tetragonal LaIrPdSb2 (space group P4/nmm, no. 129) by DFT (PBEsol) → density of states N(E) averaged over approximately EF ± 0.4 eV 0.432 states/eV per atom
W2B (space group I4/mcm) by DFT-LDA → density of states N(E) averaged over approximately EF ± 0.4 eV 0.554 states/eV per atom
monoclinic MgZnPN3 (space group Cm, no. 8), 2:2 superlattice by r2SCAN meta-GGA → cell volume per atom 10.6 A^3/atom
FeCo2Si (space group Fm-3m) by MACE-MPA-0 (machine-learned potential) → formation energy per atom -0.35 eV/atom [experiment: formation enthalpy = -154 kJ/mol (powder, 298 K, high-temperature direct synthesis calorimetry)]
tetragonal MoWIrCo (space group P4/mmm, no. 123), 2:2 superlattice by DFT (PBEsol) → formation energy per atom -0.14 eV/atom
cubic HfFe4Zn (space group F-43m, no. 216) by DFT (PBEsol) → net magnetic moment μ 0.96 μB per atom
orthorhombic LaGaSe2 (space group Pmn2_1, no. 31) by HSE06 hybrid DFT → strong optical absorption onset E_onset at 10 μm⁻¹ 2.428 eV, reflectivity at 589 nm 34.69 %, RI at 589 nm 3.866, 589 nm extinction coefficient 0.003, RI at 193 nm 1.690, 193 nm extinction coefficient 2.500
rhombohedral CuSiAsTe (space group R3m, no. 160) by PET-OMat-S (machine-learned potential) → Voigt–Reuss–Hill shear modulus 18.54 GPa, Young's modulus (Voigt–Reuss–Hill average) 50.37 GPa, second-order elastic constant C11 79.80 GPa, second-order elastic constant C12 55.70 GPa, second-order elastic constant C13 37.48 GPa, second-order elastic constant C33 114.0 GPa
trigonal Ru3AsP (space group P-3m1, no. 164), 2:2 superlattice by PET-OMAD-S (machine-learned potential) → Voigt–Reuss–Hill shear modulus 66.79 GPa, Young's modulus (Voigt–Reuss–Hill average) 181.3 GPa, second-order elastic constant C11 324.4 GPa, second-order elastic constant C12 200.9 GPa, second-order elastic constant C13 179.2 GPa, second-order elastic constant C33 215.4 GPa
monoclinic Ca4AgAuN2 (space group C2/m, no. 12), 2:2 superlattice by SG4 → cell volume per atom 19.5 A^3/atom
monoclinic ZrTiCl4Br4 (space group P2, no. 3), 1:1 superlattice by rev-vdW-DF2 (remark: doubtful) → direction-averaged hole mass mh (harmonic mean) 1.409 m₀
orthorhombic Ni4Au (space group Immm, no. 71) by rVV10 → net magnetic moment μ 0.43 μB per atom
VCoSi (space group P63/mmc) by r2SCAN meta-GGA → density of states N(E) averaged over approximately EF ± 0.4 eV 0.963 states/eV per atom
B2 RhGa (space group Pm-3m) by DFT-LDA → density of states N(E) averaged over approximately EF ± 0.4 eV 0.455 states/eV per atom
monoclinic ThPbS3 (space group P2_1/m, no. 11) by r2SCAN meta-GGA → direction-averaged hole mass mh (harmonic mean) 0.585 m₀
rhombohedral RbAlAsH (space group R3m, no. 160) by PET-MAD-S 1.6+D3(BJ) (machine-learned potential) → second-order elastic constant C44 24.71 GPa, maximum zone-centre phonon frequency ω_max of the modelled cell 1639 cm-1, Poisson's ratio from the Hill-averaged bulk and shear moduli 0.213, speed of sound (longitudinal, polycrystalline) 4.601 km s⁻¹, transverse wave speed cT in a polycrystalline solid 2.777 km s⁻¹, elastic-constant Debye temperature TD 322.8 K